First-principles data

Within HSE06 hybrid DFT, AgCoTi6 in I4/mmm, no. 139 is found to have a volume of 16.0 Å3/atom.
ordered Mg0.5Cd0.25Zn0.25O in P3m1, no. 156 was studied in PBEsol+D4, where its volume equals 12.7 Å3/atom.
Pt5Yb in Cm, no. 8 (+1% biaxial strain in the (001) plane) was studied in SevenNet-l3i5 (machine-learned potential), where its volume equals 17.8 Å3/atom.
Within r2SCAN meta-GGA, TlC4O2F2 in P-1 (-1.5% uniaxial strain along [010]) is found to have a volume of 13.3 Å3/atom. Experimentally, unstrained TlC4O2F2 (P-1) has a volume of 13.59 Å³/atom (293 K, diffraction).
Within rev-vdW-DF2, Sn3TaS6Se2 in Pm, no. 6 is found to have a volume of 23.6 Å3/atom.
Within r2SCAN meta-GGA, CoPt4Fe5 in P4/mmm, no. 123 is found to have a volume of 13.4 Å3/atom.
Within r2SCAN meta-GGA, CrKSe2 in R-3m, no. 166 is found to have a volume of 23.5 Å3/atom.
MoW5 in P4/mmm, no. 123 was studied in rMS-RPBEl, where its volume equals 15.8 Å3/atom.
Within r2SCAN meta-GGA, PtNb in Pnma, no. 62 is found to have a volume of 16.6 Å3/atom.
Within r²SCAN+rVV10, ZnSnPbSe3 in I4mm, no. 107 (at 3 GPa) is found to have a volume of 24.2 Å3/atom.
cadmium(II) sulfide in P63mc, no. 186 was studied in PET-OMat-S (machine-learned potential), where its volume equals 26.2 Å3/atom. As measured, CdS (F-43m) has a volume of 24.81 Å³/atom (diffraction).
Within rev-vdW-DF2, NiSb4Te7 in P-3m1, no. 164 (at 6 GPa) is found to have a volume of 26.6 Å3/atom.
Within PET-OMat-S (machine-learned potential), ordered MgSnTe0.75S0.25Se in P1, no. 1 is found to have a volume of 26.4 Å3/atom.
Within HSE06 hybrid DFT, Al3Co4Ta in P4/mmm, no. 123 is found to have a volume of 11.7 Å3/atom.
Al2Cu4Ni in I4mm, no. 107 was studied in r2SCAN meta-GGA, where its volume equals 12.3 Å3/atom.
Ga5RhU in P4/mmm, no. 123 (+1.6% uniaxial strain along [100]) was studied in r2SCAN meta-GGA, where its volume equals 17.8 Å3/atom.